Simulation summary

According to GFN1-xTB (tight binding), trigonal ZrSi5C6 (No. 156) (remark: without LO-TO splitting) has a highest optical phonon frequency at Γ of 833 1/cm.
According to PBE+D3(BJ), trigonal WSSe (No. 164) (remark: without LO-TO splitting) has a highest optical phonon frequency at Γ of 421 1/cm. Experiment gives WSSe (Janus 2H-type monolayer, P3m1) a highest zone-centre phonon of 420 cm⁻¹ (monolayer, 298 K, Raman).
At the GFN1-xTB (tight binding) level, tetragonal Ag4FCl3 (No. 123) (remark: without LO-TO splitting) shows a highest optical phonon frequency at Γ of 303 1/cm.
At the PET-OMat-S (machine-learned potential) level, rhombohedral zinc platinum phosphide (ZnPtP2) (No. 160) (remark: without LO-TO splitting) shows a highest optical phonon frequency at Γ of 329 1/cm.
At the PET-MAD-S 1.6 (machine-learned potential) level, B2 ruthenium monoaluminide (No. 221) (remark: without LO-TO splitting) shows a highest optical phonon frequency at Γ of 320 1/cm.
According to MEAM (force field), orthorhombic Co-Cu compound Co7Cu3 (No. 38) (remark: without LO-TO splitting) has a highest optical phonon frequency at Γ of 271 1/cm.
At the PET-OMat-S (machine-learned potential) level, monoclinic Pd-Fe compound PdFe (No. 12) (remark: without LO-TO splitting) shows a highest optical phonon frequency at Γ of 271 1/cm.
According to DFT-PBEsol, tetragonal indium gallium phosphide (In2GaP3) (No. 119) ((001)-plane biaxial strain: -1%) (remark: without LO-TO splitting) has a highest optical phonon frequency at Γ of 347 1/cm.
At the PET-OMat-S (machine-learned potential) level, rhombohedral Ag5NBr2 (No. 166) (remark: without LO-TO splitting) shows a highest optical phonon frequency at Γ of 356 1/cm.
According to SevenNet-0 (machine-learned potential), tetragonal cadmium zinc oxide (CdZn4O5) (No. 119) (remark: without LO-TO splitting) has a highest optical phonon frequency at Γ of 502 1/cm.
At the DFT-PBE level, nitratine (nitrate of soda) (at a pressure of 6 GPa) (remark: without LO-TO splitting) shows a highest optical phonon frequency at Γ of 1415 1/cm. In the lab, NaNO3 (R-3c) shows a highest zone-centre phonon of 1384 cm⁻¹ (powder, film, micro-Raman).
At the PET-OMat-S (machine-learned potential) level, hexagonal tantalum tungsten nitride (Ta2W3N5) (No. 187) (remark: without LO-TO splitting) shows a highest optical phonon frequency at Γ of 579 1/cm.